First-principles data

| formula | space group | system | theory | remark | result | experiment |
|---|---|---|---|---|---|---|
| ZnIrCa2C | #123 | under 10 GPa | DFT (PBEsol) | - | cell volume per atom 17.3 Å3/atom | - |
| PdCoFe10 | #12 | [010] axis strained by +2%, remaining dimensions unchanged | HSE06 hybrid DFT | - | electronic density of states near the Fermi level (within about 0.4 eV) 0.366 states/eV per atom; spin polarization near the Fermi level -39.94 %; maximum atom-resolved spin moment 3.209 μB | - |
| α-cristobalite germania | #92 | +2.4% biaxial strain in (100), no Poisson relaxation | r2SCAN meta-GGA | - | hole eff. mass (directional harmonic avg.) 2.873 m_0; elastic strain energy 1.399 meV atom⁻¹; average in-plane stress (tensile positive) 1.081 GPa | - |
| C10H6As4O4 | #69 | (001) biaxial strain, ε = -1.2% | rev-vdW-DF2 | - | electronic density of states near the Fermi level (within about 0.4 eV) 0.063 states/eV per atom | - |
| In3B3N4P2 | P3m1 | - | rev-vdW-DF2 | - | electronic density of states near the Fermi level (within about 0.4 eV) 0.147 states/eV per atom | - |
| CuAlBaS3 | #63 | - | MACE-MPA-0 (machine-learned potential) | - | bulk elastic modulus 56 GPa | - |
| Pb5S3Se2 | #71 | - | PET-MAD-S 1.6 (machine-learned potential) | - | bulk elastic modulus 53 GPa | - |
| Ti2CuAl | P21/m | +1.2% uniaxial strain along [100] | EAM (force field) | doubtful: it relaxed to a cell whose proportions differ from the given one's by over 8% | elastic strain energy 0.211 meV atom⁻¹; uniaxial normal stress (compression negative) 0.326 GPa | - |
| Mg2CdBN3 | P63/mmc | - | DFT (PBEsol) | - | cell volume per atom 13.6 Å3/atom | - |
| NiPt8 | #139 | - | rMS-RPBEl | - | electronic density of states near the Fermi level (within about 0.2 eV) 1.355 states/eV per atom; spin polarization near the Fermi level -30.27 %; maximum atom-resolved spin moment 1.079 μB | - |
| C34H16 | #14 | (001) biaxial strain, ε = -2.25% | HSE06+D3 | - | theoretical lowest direct bandgap 2.068 eV; hole eff. mass (directional harmonic avg.) 2.732 m_0 | - |
| OF2 (oxygen difluoride) | #136 | - | rev-vdW-DF2 | - | energy difference ΔE with respect to the Pnma phase 490.3 meV atom⁻¹ | - |
| Fe5Hf4Y | #123 | - | MVS | - | electronic density of states near the Fermi level (within about 0.2 eV) 0.562 states/eV per atom | - |
| NaLi2AcP2 | P-3m1 | +1.6% uniaxial strain along [0001] | SCAN | - | median optical excitation energy 4.348 eV; elastic strain energy 1.433 meV atom⁻¹; uniaxial normal stress (compression negative) 1.483 GPa | - |
| NaBiTi2O6 | C2/m | - | r2SCAN meta-GGA | - | theoretical lowest direct bandgap 3.217 eV | Bi0.5Na0.5TiO3 (rhombohedral perovskite, R3c): band gap = 3.07 eV (powder, UV-vis absorption) |
| W2CrTa3C3 | #156 | in the Ta3NbW2C3 lattice | r2SCAN meta-GGA | - | ⟨dNN⟩ 2.145 Å; average of the 3 shortest interatomic distances from the Cr site 2.039 Å | - |